Simulation summary

* CdZn4S4Se (space group Imm2): optPBE-vdW mean electron mass 0.14 m_e
* BaMoO4 (space group P21/m): GGA-PBEsol volume 16.8 Å³/atom; vs measured: BaMoO4 (I41/a): volume 16.67 Å³/atom (298 K, diffraction)
* NbNi3 (space group P63/mmc): MACE-MPA-0 (machine-learned potential) (remark: without LO-TO splitting) top optical phonon 252 cm-1
* Ti3AlN2 MAX phase: GGA-PBEsol energy of formation -1.51 eV/atom
* ZnNi2Cu3 (space group P6/mmm), lattice parameters set to MgNi2Cu3 values: HSE12s spin polarisation near the Fermi level -2.25 %, largest spin moment on one atom 0.977 μB
* KLaIn2I6 (space group R3): r²SCAN+D3(BJ) computed band gap 2.58 eV
* perovskite potassium trifluorozincate: PET-OMAD-S (machine-learned potential) longitudinal speed of sound in a polycrystal 5.577 km/s, transverse speed of sound in a polycrystal 3.002 km/s, elastic Debye temperature 420.9 K; vs measured: longitudinal speed of sound 5.733 km/s (perovskite, 295 K, Hill average of measured single-crystal constants, ultrasonic pulse), transverse speed of sound 3.121 km/s (perovskite, 295 K, Hill average of measured single-crystal constants, ultrasonic pulse), Debye temperature 437.3 K (cubic perovskite, 295 K, from elastic constants, from Hill-average sound velocities, ultrasonic pulse)
* h-boron nitride (space group P63/mmc), [1-100]–[0001] shear strain: +1.5%: GFN1-xTB (tight binding) energy relative to the unstrained cell 0.002 meV/atom, shear stress 0.005 GPa
* Sr2SnS3Se (space group Ama2): N12 volume 27.6 Å³/atom
* Au3NbSeS2Te (space group Cm): HSE computed band gap 1.38 eV
* RbBeCl3 (space group Cmc21), +2.4% uniaxial strain along [001]: r²SCAN lowest optical phonon at the zone centre (negative if imaginary) 43.62 cm⁻¹, mean electronic relative permittivity 2.429, long-wavelength refractive index (mean over directions) 1.559
* CdBe4S2Se3 (space group R3m): GGA-PBEsol elastic constant C13 40.71 GPa, elastic constant C33 172.2 GPa, elastic constant C44 35.05 GPa, Poisson's ratio (Hill average) 0.268, longitudinal speed of sound in a polycrystal 5.587 km/s, transverse speed of sound in a polycrystal 3.146 km/s
* SrPdP (space group I41md): HSE12 computed band gap 0.00 eV
* Sc5FeS6 (space group P-31m): r²SCAN (remark: not the ground state) elastic constant C13 79.91 GPa, elastic constant C33 191.6 GPa, elastic constant C44 77.03 GPa, largest spin moment on one atom 2.850 μB, Poisson's ratio (Hill average) 0.255, longitudinal speed of sound in a polycrystal 6.913 km/s
* RbAgC2 (space group P4/mmm): GGA-PBEsol lowest optical phonon at the zone centre (negative if imaginary) 41.30 cm⁻¹, mean electronic relative permittivity 3.373, long-wavelength refractive index (mean over directions) 1.837, birefringence (extraordinary less ordinary index) 0.502
* BeHgGe2P4 (space group I-4): r²SCAN energy of formation -0.14 eV/atom
* Ni2CuAgC8N8 (space group Amm2): r²SCAN+D3(BJ) (remark: doubtful) hole mass (harmonic mean over directions) 3.361 m_e
* WNi6Zn (space group P4/mmm): TM (remark: doubtful: the cell isn't fully relaxed) volume 11.2 Å³/atom
* zinc-blende magnesia: GGA-PBEsol bulk modulus 120 GPa; vs measured: MgO (cubic, Fm-3m): bulk modulus 160 GPa
* hexagonal YPdAl (space group P-62m): HSEsol volume 19.4 Å³/atom
* FeIn3 (space group P42/mnm), on the lattice of RuIn3: mBEEF computed band gap 0.00 eV
* ZnIn2TiO6 (space group R3): DFT-LDA energy of formation -2.22 eV/atom
* NaTlFe2S4 (space group Cm): MS0 (remark: not the ground state; doubtful) computed band gap 0.00 eV
* MgAu5As (space group P4/mmm): MACE-MPA-0 (machine-learned potential) shear modulus (Hill average) 16.00 GPa, Young's modulus (Hill average) 45.33 GPa, elastic constant C11 108.8 GPa, elastic constant C12 78.51 GPa, elastic constant C13 83.56 GPa, elastic constant C33 109.7 GPa
* Rb2CaCd2Te4 (space group C2/m), on the lattice of Cs2CaCd2Te4: HSE computed band gap 2.18 eV
* Sr6SiGeO2 (space group Imm2), under an applied pressure of 1.5 GPa: revPBE0 computed smallest direct gap 1.246 eV
* Zn5S3Te2 (space group C2): DSH computed smallest direct gap 2.877 eV
* WC-type zirconium monosulfide, ε_biax = -1% in the (10-10) plane: PET-OMAD-S (machine-learned potential) (remark: without LO-TO splitting) top optical phonon 338 cm-1
* Mg3CdO4 (space group P3m1): GGA-PBEsol mean electron mass 0.32 m_e
* KRbNa2Cd2Te4 (space group C222): PET-OMAD-S (machine-learned potential) volume 33.1 Å³/atom
* BaMgGaSn2 (space group I-4m2): SevenNet-0 (machine-learned potential) elastic constant C44 1.71 GPa, Poisson's ratio (Hill average) 0.436, longitudinal speed of sound in a polycrystal 2.699 km/s, transverse speed of sound in a polycrystal 0.907 km/s, elastic Debye temperature 99.72 K
* NaK3Br4 (space group Cmmm): r²SCAN energy of formation -2.02 eV/atom